Computed values

ordered MgSe$_{0.125}$Te$_{0.875}$ (space group Fmm2), +1.5% equibiaxial strain in (100), other strain components zero; DD-RSH-CAM; calculated band gap 3.3 eV
GdNiO2 (space group P4/mmm), at 8 GPa; HSE06; calculated band gap 0.0 eV
SnPbMg$_{2}$S$_{4}$ (space group P2/m); LDA; calculated band gap 0.5 eV
ZnCu$_{2}$SiTe$_{4}$ (space group P1); HSE06; calculated band gap 0.9 eV; vs experimental value: ZnCu2SiTe4 (tetragonal, I-42m): band gap = 1.47 eV
C5H6IN3O2 (space group P212121), at 0.5 GPa; r2SCAN+D4+SOC; calculated band gap 1.5 eV; vs experimental value: C5H6IN3O2 (P212121) at ambient pressure: optical gap = 2.53 eV (UV-Vis transmission cutoff)
Pb$_{2}$LiRbS$_{3}$ (space group Cm); rVV10; calculated band gap 1.1 eV
cubic Hf$_{3}$N$_{4}$ (space group I-43d), +1.5% isotropic strain within the (110) plane; PBEsol; calculated band gap 0.9 eV; vs experimental value: unstrained Hf3N4 (cubic Th3P4 type, I-43d): band gap = 1.8 eV (nearly direct; spectroscopy combined with theory, soft X-ray spectroscopy)
In3GaAs3P (space group P4/mmm); PBEsol; calculated band gap 0.0 eV
CSe$_{2}$ (space group Pbcn), 2 GPa; r2SCAN+D3(BJ); calculated band gap 1.7 eV
Sr$_{3}$Ga$_{3}$Ge$_{2}$TaO$_{14}$ (space group P321); HSE06; calculated band gap 5.4 eV
Pt2CuAl (space group P2/m), -1% uniaxial strain along [001]; PBEsol; calculated band gap 0.0 eV
VCaO$_{2}$ (space group C2/m); HSE06; calculated band gap 2.7 eV
Sr4Ni3As (space group Pmm2); MS1; calculated band gap 0.0 eV
ordered ZnSi$_{0.75}$Ge$_{0.25}$O$_{3}$ (space group P-1), 10 GPa; DSH; calculated band gap 7.0 eV
AlCd$_{3}$ScO$_{6}$ (space group R3m); PBEsol; calculated band gap 0.6 eV
CuPdHf (space group I4mm); HSE06; calculated band gap 0.0 eV
Pb$_{4}$MgSSe$_{4}$ (space group I4/m), +0.5% isotropic strain within the (001) plane; HSE06; calculated band gap 1.4 eV
InGaAl8As4Bi6 (space group Pm), on the lattice of InGaAl8As4Sb6; HSE06; calculated band gap 0.0 eV
ordered In$_{0.75}$Al$_{0.25}$Sb (space group P4/mmm); HSE06; calculated band gap 0.0 eV
CoCuK$_{2}$H$_{6}$ (space group P-3m1); HSE06; calculated band gap 2.7 eV
ordered SnSi$_{2.5}$Ge$_{1.5}$C$_{2}$ (space group R3m); TM; calculated band gap 0.0 eV
Cr2AgCu (space group P4/mmm); PBEsol; calculated band gap 0.0 eV
Ga$_{4}$Mn$_{4}$WCr$_{3}$Mo$_{4}$ (space group P-43m); TM (remark: doubtful); calculated band gap 0.0 eV
MnMg$_{6}$As$_{2}$ (space group P-62m), P-62m chemical order, 50% hetero-pairs; HSE06; calculated band gap 0.0 eV